We ran DFT-r2SCAN on Sr2CoWO6 (I4/m) (remark: not the ground state) and found that its maximum local spin moment is 2.629 μ_B. Measurements on Sr2CoWO6 (P21/c) find an ordered moment of 2.35 μB (powder, for Co, 4 K, neutron diffraction). We ran MACE-MPA-0 (machine-learned potential) on a neutral missing aluminum atom (next to 10 Al and 2 Cr) in Al₇Cr (Fm-3m) (32-atom cell, Al-rich) and found that its E_form is 0.85 eV. We ran B3LYP on Cd₂Ag₄SiGeS₄Se₄ (Amm2) and found that its theoretical energy band gap is 1.65 eV. We ran DFT-PBEsol on a neutral missing germanium atom in Sn₂Ge₃SiN₈ (R3m) (28-atom cell, from the pure elements) and found that its E_form is 7.17 eV. We ran DFT-r2SCAN on the (110) surface of Ir₂RuW₃ (P4/mmm) (7.8 Å film) and found that its avg. NN distance r_NN is 2.642 Å, its z_max − z_min of the slab's atomic positions is 5.865 Å and its shortest interatomic distance d_min is 2.601 Å. We ran r2SCAN+SOC on the (311) surface of L12 Ir₃Ta (7.0 Å film) and found that its E_surf is 3.57 J m⁻². We ran DFT-HSE06 on the (010) surface of GaAgCa₂N (P2₁/m) (5.4 Å film) and found that its theoretical energy band gap is 0.00 eV. We ran PET-MAD-S 1.6 (machine-learned potential) on Pd2SiGe5P4 (P1) and found that its transverse acoustic velocity v_T in polycrystalline form is 3.126 km/s and its θ_D^el is 390.8 K. When the (11-20) surface of InHf₄C₂Sb (P-6m2) (5.0 Å film) is calculated with DFT-PBEsol, the near-Fermi-level density of states (DOS, window half-width ≈ 0.2 eV) is 0.604 states/eV per atom. We ran DFT-PBEsol on a neutral missing zinc atom (site 3 of 4) in Zn₈Cu₄Ag (C2/m) (26-atom cell) and found that its near-Fermi-level density of states (DOS, window half-width ≈ 0.4 eV) is 0.270 states/eV per atom. When a neutral magnesium antisite on the tin site in SnGa₂MgN₄ (Pm) (32-atom cell) is calculated with AM05 (remark: doubtful: the moment doesn't fit the electron count, so bands are partly filled on this k-mesh), the net spin magnetic moment per cell is 1.885 μ_B and the maximum local spin moment is 0.485 μ_B. When the (110) surface of CaSr₃S₄ (P4/mmm) (5.9 Å film) is calculated with DFT-r2SCAN, the E_surf is 0.45 J m⁻².